Calculated properties

Crystal & Symmetry & System & Functional & Remark & Result & observed \\
\hline
orthorhombic MnSnO2Br2 & Pmm2 & - & vdW-DF-cx & - & formation enthalpy -1.30 eV atom⁻¹ & - \\
TiNiSi2 & Pmn21 & +0.8% biaxial strain in the (001) plane & CHGNet 0.3.0 (machine-learned potential) & - & volume per atom 13.3 A^3/atom & - \\
orthorhombic TaCoCu intermetallic & Imma & - & PBEsol & - & volume per atom 12.7 A^3/atom & - \\
trigonal AuCuSn2 intermetallic & P-3m1 & - & revPBE+D3(BJ) & - & formation enthalpy -0.05 eV atom⁻¹ & - \\
Sn2GeSi & R3m & at 1 GPa & PBEsol & - & relative volume variation -1.668 % & - \\
trigonal magnesium cadmium mercury sulfide MgCd2HgS4 & P3m1 & - & r2SCAN & - & volume per atom 24.9 A^3/atom & - \\
trigonal indium aluminum nitride InAlN2 & P3m1 & -1% isotropic strain within the (0001) plane & HSE06@PBE & - & calculated energy band gap 2.02 eV & Al0.5In0.5N (alloy, wurtzite, P63mc): optical gap 2.56 eV (film, sputtered on sapphire, degenerate n-type 10^20-10^21 cm-3, Burstein-Moss shifted) \\
Al4SbP3 & P-43m & -1% uniaxial strain along [001] & GFN1-xTB (tight binding) & - & elastic strain energy 0.386 meV atom⁻¹; uniaxial stress (tension positive) -0.557 GPa & - \\
Zn2Hg2SeSTe2 & Pmm2 & - & PBEsol & - & calculated energy band gap 0.00 eV & - \\
3C-SiC & F-43m & - & vdW-DF-cx & - & volume per atom 10.6 A^3/atom & volume 10.35 Å³/atom (diffraction) \\
tetragonal SiGe & I-4m2 & - & PBE & - & mean density of states in a window of roughly ±0.2 eV centred on EF 0.361 states/eV per atom; Fermi-surface average of vF 13.15 10⁵ m/s & - \\
tetragonal BaMnSn2 intermetallic & I4/mmm & - & PBE & - & mean density of states in a window of roughly ±0.2 eV centred on EF 0.814 states/eV per atom; maximum spin magnetic moment on a single atom 3.347 μB & - \\
monoclinic zirconium molybdenum nitride ZrMo5N6 & C2/m & - & LDA & - & mean density of states in a window of roughly ±0.4 eV centred on EF 0.397 states/eV per atom & - \\
monoclinic barium strontium titanium oxide BaSrTi2O6 & Pm & uniaxial ε_[100] = +3%, ε⊥ = 0 & PBE & - & mean nearest-neighbor separation 2.053 Å; smallest first-neighbour distance of titanium 1.834 Å; d_max from Ti to its first coordination shell 2.329 Å & - \\
cubic YSn3 & - & uniaxial ε_[111] = -3.6%, ε⊥ = 0 & optB88-vdW & doubtful & mean density of states in a window of roughly ±0.2 eV centred on EF 0.504 states/eV per atom & - \\
AsSbSTe2 & - & sheet, biaxial strain ε∥ = +3% & PBE+D3(BJ) & doubtful & CBM depth below vacuum 5.38 eV & - \\
Nb3Ru8Al & R3m & - & SevenNet-0 (machine-learned potential) & - & min. optical phonon freq. at Γ (imag. as negative) -75.09 cm⁻¹ & - \\
monoclinic tungsten tantalum oxide WTa3O8 & Cm & at p = 6 GPa & r2SCAN & - & calculated energy band gap 0.00 eV & - \\
orthorhombic magnesium zinc fluoride MgZnF4 & Cmmm & +1.6% strain applied along the [010] axis & LDA & - & elastic strain energy 1.357 meV atom⁻¹; uniaxial stress (tension positive) 2.906 GPa & - \\
hexagonal palladium germanide Pd3Ge2 & P-6m2 & - & PBEsol & - & volume per atom 16.1 A^3/atom & - \\
D022 TiAl3 & I4/mmm & -2.4% uniaxial strain along [110] & PBE & - & min. optical phonon freq. at Γ (imag. as negative) 197.5 cm⁻¹ & - \\
trigonal indium gallium aluminum nitride InGa3Al2N6 & P3m1 & (11-20) biaxial strain, ε∥ = +2%, ε⊥ = 0 & PBEsol & - & calculated direct gap Eg,dir 0.806 eV & - \\
trigonal Hf2SeTe3 & P3m1 & - & PBE+D3(BJ) & - & mean density of states in a window of roughly ±0.2 eV centred on EF 0.290 states/eV per atom & - \\
rhombohedral LaSb2NiO6 & R3 & at p = 7.5 GPa & CHGNet 0.3.0 (machine-learned potential) & - & volume per atom 13.1 A^3/atom & - \\